Computed values

formula, symmetry, case, experimental value, method, remark, computed smallest direct gap [eV]
indium sesquioxide, Pbcn, shear strain of +6.75% between the [010] and [100] directions, unstrained In2O3 (Ia-3): band gap 2.7 eV, HSE06@PBE, -, 2.115
ordered Ga0.5Al0.5N, R3m, -, -, PBE0@PBE, -, 4.857
rubidium hydroxide, P21/m, -, -, HSE, -, 5.059
ordered Cd0.5Zn0.5O, P3m1, uniaxial strain ∥ [0001]: -2%, -, GGA-PBE, doubtful: the gap is so narrow that the bands may be crossed or inverted, 0.060
Mg4Se3Te, P3m1, -, -, GGA-PBE, -, 1.588
In2GaPAs2, P3m1, -, -, HSE, -, 0.502
ordered Mg0.375Zn0.625O, Imm2, (010)-plane biaxial strain: -0.75%, -, LDA, -, 1.483
HfZrSe4, C2/m, +0.5% biaxial strain in the (100) plane, -, r2SCAN+rVV10, -, 0.682
Lu2GeSiO7, Pm, -, -, HSE06@PBE, -, 5.911
SnGeO4, P-421m, -, -, HSE, -, 2.856
BN, F-43m, at 3 GPa, "BN (hexagonal (layered), P63/mmc): smallest direct gap 6.42 eV (film, 300 K, photocurrent excitation spectroscopy)", GW (G₀W₀@LDA), -, 11.06
GaAlO3, R3m, -, "GaAlO3 (alloy, R-3c): band gap 6.45 eV (film, XPS energy-loss onset)", GGA-PBEsol, -, 2.958
4H-SiC, P63mc, at 6 GPa, "SiC (3C, F-43m) at ambient pressure: smallest direct gap 5.8 eV (X5v-X1c critical point transition, assigned with band calculation, reflectivity)", HSE, -, 4.442
cubic perovskite BZO, -, uniaxial strain ∥ [111]: -1.2%, "unstrained BaZrO3 (cubic perovskite, Pm-3m): smallest direct gap 4.89 eV (UV-visible transmittance)", GW (G₀W₀@PBEsol), -, 4.879
cubic perovskite silver niobium oxide, -, -, "AgNbO3 (Pbcm): band gap 2.8 eV (polycrystal, UV-vis absorption)", r²SCAN, -, 1.876
In3GaSe3S, -, "sheet, -1.5% biaxial strain in its plane", -, GGA-PBE, -, 1.858
YScTa2O8, P2, -1.6% biaxial strain in the (001) plane, -, GLLB-SC, -, 6.980
cubic perovskite potassium niobium oxide, -, -, -, B3PW91, -, 3.753
ordered Sn0.75Si0.25C, P-43m, -, -, RPBE, -, 1.844
silicon diselenide, Ibam, -, -, HSE06@PBE, -, 2.700
PbGe3Se4, Pm, (001)-plane biaxial strain: -1.5%, -, B3LYP, -, 1.896
Cs3P, Fm-3m, at a pressure of 2 GPa, -, PBE+D3(BJ), -, 1.228
In7PAs6, R3, -, -, HSE, -, 0.593
ordered LiTa0.5Nb0.5O3, P4/m, -, -, GGA-PBEsol, -, 2.366
orthorhombic ZnSiN2, Pna21, -, -, PBE0, -, 5.921
ordered Sn0.5Ge0.25Si0.25O2, Cmmm, uniaxial strain ∥ [001]: -2.4%, -, HSE06@PBE, -, 3.440
TiPdSi, F-43m, -, -, GGA-PBE, -, 1.473
diarsenic trisulfide, -, "isolated sheet, uniaxial strain of -2% in the sheet plane, transverse to the shortest primitive vector", -, HSE06@PBE, -, 3.127
InBiSb4Se6Te3, -, isolated sheet, -, RPBE, -, 0.967
tetragonal BiOBr, P4/nmm, -, "smallest direct gap 3.0 eV (293 K, optical absorption)", GW (G₀W₀@LDA), -, 3.668
ZnCdGaAl3O8, R3m, -, -, LDA, -, 2.877
lithium zinc niobate, P4322, in the LiMnNbO4 lattice, -, PBEsol+U, -, 4.029